| compound | space group | functional | result | expt. |
|---|---|---|---|---|
| BiTeCl | P63mc, No. 186 | r²SCAN+D3 | formation energy -0.7 eV per atom | formation enthalpy -165.2 kJ/mol (298 K, from decomposition vapour pressure data) |
| α-As2Te3 | - | r2SCAN meta-GGA | theoretical band gap 0.6 eV | band gap 0.46 eV (alpha, monoclinic) |